Simulation summary

zircon ThGeO₄ by DD-r2SCANH with spin-orbit coupling => computed energy band gap 7.04 eV
cubic Tl₂BrCl (Fm3̄m) by HSE06 => computed direct band gap 2.64 eV
monoclinic FeAgK₂I₆ (C2) by r2SCAN+rVV10 => net spin moment 0.00 Bohr magnetons per atom
tetragonal Re₂TlNaO₈ (I4̄) by r2SCAN => net spin moment 0.00 Bohr magnetons per atom
Hf7Sn3O20 (P2/c) by r2SCANh => net spin moment 0.00 Bohr magnetons per atom
HfS2 (P63/mmc) by HSE06+D3 => formation energy -1.54 eV/atom
orthorhombic VAgSiO₅ (Imm2) by r2SCAN+U => mean atomic volume 13.3 A^3/atom
Y3Pt4Al7 (Immm) by PBE => net spin moment 0.00 Bohr magnetons per atom
monoclinic Bi₂Ag₂LiCs₃ (C2/m) by r2SCAN+rVV10 => net spin moment 0.00 Bohr magnetons per atom
tetragonal NbLaO₄ by HSE06 => computed direct band gap 5.93 eV, calculated density 5.80 g/cc, ΔE vs. competing phases -92 meV/atom; vs experiment: NbLaO4 (C2/c): optical gap 4.35 eV (from a fit that allows for excitons, at an unstated temperature, by diffuse reflectance, on a powder); NbLaO4 (monoclinic, C2/c): density 5.906 g/cm³ (powder, X-ray density, XRD unit cell)
monoclinic Sb₂O₂S (Cc) by r2SCAN+rVV10 => mean atomic volume 22.9 A^3/atom
orthorhombic Cu₃PSeS₃ (Pmn2₁), gap: HSE06, wavelength: 589, thickness: 500 by r2SCAN+rVV10 with independent particles and HSE06's gap, at long wavelengths => static refractive index in the independent-particle approximation 2.91, independent-particle birefringence Δn in the long-wavelength limit 0.111